Computed values

rock-salt RbI (Fm3̄m, #225) / PBE / ΔHf -1.51 eV/atom; vs expt.: formation enthalpy -330 kJ/mol (298 K, thermochemical table)
Ce₁₅B₈N₂₅ (R3̄c, #167) / PBE / ΔHf -1.38 eV/atom
AgPd(IO₃)₃ (P1̄, #2) / BLYP (remark: it relaxed far from the starting structure) / ΔHf -0.22 eV/atom
GdFeO3 (Pnma) / r2SCANh / ΔHf -2.84 eV/atom; vs expt.: formation enthalpy -1360 kJ/mol (298.15 K, solid-state electrochemical cells and DSC)
FeOCl (Pmmn, #59) / r²SCAN / ΔHf -1.42 eV/atom; vs expt.: formation enthalpy -411 kJ/mol (powder, 298.15 K, HCl solution calorimetry)
rock-salt KBr / vdW-DF-cx / ΔHf -1.80 eV/atom; vs expt.: formation enthalpy -2.04 eV/atom (298 K)
ZrTe₃O₈ (Ia3̄, #206) / r2SCAN0 / ΔHf -1.73 eV/atom
C15 GdIr₂ / BEEF-vdW, with its ensemble's spread / ΔHf -0.78 eV/atom; vs expt.: formation enthalpy -210 kJ/mol, or -0.71 eV/atom (powder, direct synthesis calorimetry)
α-SnS (Pnma) / LDA / ΔHf -0.50 eV/atom; vs expt.: formation enthalpy -101 kJ/mol, or -0.523 eV/atom (orthorhombic)
orthorhombic As₂O₅ / HSEsol / ΔHf -1.23 eV/atom; vs expt.: formation enthalpy -221.1 kcal/mol (298 K)
higher manganese silicide Mn₁₅Si₂₆ / PBE / ΔHf -0.42 eV/atom
α′-NaV₂O₅ / HSE06 / ΔHf -2.45 eV/atom
ZnCr₂O₄ (Fd3̄m, #227) / r2SCAN+U / ΔHf -2.26 eV/atom; vs expt.: formation enthalpy -1554 kJ/mol (298 K)
half-Heusler YPtSb / r²SCAN / ΔHf -1.36 eV/atom
scheelite-type NaIO₄ / HSE06 / ΔHf -0.55 eV/atom; vs expt.: formation enthalpy -429.3 kJ/mol (298.15 K)
BaFeSi₄O₁₀ (P4/ncc, #130) / MS2 / ΔHf -2.69 eV/atom